According to RPBE, tetragonal Gd1 Hg2 Sn1(111) surface (space group P4/mmm, No. 123) has an adsorption energy of H by RPBE of 0.15 eV, an adsorption energy of Cl by RPBE of -1.66 eV and an adsorption energy of H less that of Cl by RPBE of 1.81 eV. According to r²SCAN+rVV10, the neutral cadmium vacancy in tetragonal Cd2 Se1 Te1 (space group P-4m2, No. 115) has a change of the net moment by a vacancy of 0.00 μB. At the the study of doping limits (r²SCAN+rVV10, against HSE06's band edges) level, As2Te2Se (space group R-3m) shows a n-type doping limit below the conduction-band bottom of 0.35 eV and a p-type doping limit above the valence-band top of -0.09 eV. According to HSE06 hybrid DFT, beta-tin(II) tetraborate has a calculated least direct gap of 5.42 eV, a density of 4.45 g/cm³ and an energy above competing phases of 10 meV/atom. Experimentally, it has a density of 4.44 g/cm³ (β, calculated from X-ray cell). According to r²SCAN's bands with HSE06's correction to the gap (with spin-orbit coupling), tetragonal Au2 Ba1 O8 Sr4 (space group I4/mmm, No. 139) (temperature: 300, carriers: electrons, doping: 19) has a calculated band gap with spin-orbit coupling of 2.97 eV. According to r²SCAN+rVV10, RuIn7Ga8Sb16 (space group I-42m) has a bulk modulus of 51 GPa. At the r2SCAN meta-GGA level, monoclinic Co2 Nb4 Pd1 S12(40-1) surface (space group C2/m, No. 12) (no spin) shows a work function of 6.0 eV. At the r²SCAN with spin-orbit coupling level, monoclinic As1 S2 Sb2 (space group C2/m, No. 12) shows an inversion energy by r2SCAN (negative if inverted) of 0.76 eV. According to r²SCAN+rVV10, monoclinic I1 Ni2 Te4 (space group C2/m, No. 12) has a bulk modulus of 30 GPa. According to r²SCAN+rVV10, the (0001) surface of hcp Re (space group P63/mmc) has a work function of 5.1 eV. Experiment gives it a work function of 5.15 eV ((0001) face). At the r2SCAN meta-GGA level, the (31-2) surface of Fe4Co5Ge (space group C2/m) shows a work function of 4.8 eV. According to the study of doping limits (r²SCAN, against HSE06's band edges), Cu2GaAlS4 (space group I-4) has a n-type doping limit below the conduction-band bottom of 1.03 eV and a p-type doping limit above the valence-band top of -0.27 eV.